Simulation summary

According to DFT (r2SCAN), B2 PdCu (remark: without LO-TO splitting) has a top zone-centre optical mode of 213 cm⁻¹.
According to DFT (LDA), HfPt2Sn [Fm-3m] (remark: without LO-TO splitting) has a top zone-centre optical mode of 143 cm⁻¹.
According to DFT-PBEsol, LiAsH6 [R-3] (remark: without LO-TO splitting) has a top zone-centre optical mode of 1824 cm⁻¹.
At the DFT-PBEsol level, magnesium aluminate spinel (remark: without LO-TO splitting) shows a top zone-centre optical mode of 746 cm⁻¹. Measurements on it find a highest zone-centre phonon of 782 cm⁻¹ (cubic spinel, single crystal, Raman spectroscopy).
At the DFT-PBE level, rubidium chloride [Pm-3m] (remark: without LO-TO splitting) shows a top zone-centre optical mode of 84 cm⁻¹. Experimentally, RbCl (Fm-3m) has a highest zone-centre phonon of 118 cm⁻¹ (film, far-infrared transmission).
According to DFT-PBEsol, ScYN2 [P4/nmm] (remark: without LO-TO splitting) has a top zone-centre optical mode of 612 cm⁻¹.
At the DFT (LDA) level, D022 titanium trialuminide (+1.6% uniaxial deformation along [001]) (remark: without LO-TO splitting) shows a top zone-centre optical mode of 360 cm⁻¹.
At the PET-OMAD-S (machine-learned potential) level, infinite-layer CaCuO2 (at 20 GPa) (remark: without LO-TO splitting) shows a top zone-centre optical mode of 698 cm⁻¹. In experiments on CaCuO2 (infinite-layer, P4/mmm), the highest zone-centre phonon is 573 cm⁻¹ (film, 300 K, infrared reflectivity).
According to DFT-PBEsol, ordered In0.25Al0.75As [R3m] (remark: without LO-TO splitting) has a top zone-centre optical mode of 371 cm⁻¹.
At the DFT-PBEsol level, oldhamite (calcium sulfide) (remark: without LO-TO splitting) shows a top zone-centre optical mode of 231 cm⁻¹. Experimentally, it has a highest zone-centre phonon of 232 cm⁻¹ (infrared spectroscopy).
According to GFN1-xTB (tight binding), ordered Si0.5Ge0.25Sn0.25 [Pmm2] (+2.25% (001) biaxial strain, out-of-plane dimension fixed) (remark: without LO-TO splitting) has a top zone-centre optical mode of 414 cm⁻¹.
At the WC level, lithium cyanamide [I4/mmm] (remark: without LO-TO splitting) shows a top zone-centre optical mode of 2040 cm⁻¹. Experiment gives it a highest zone-centre phonon of 2035 cm⁻¹ (powder, diffuse-reflectance FTIR).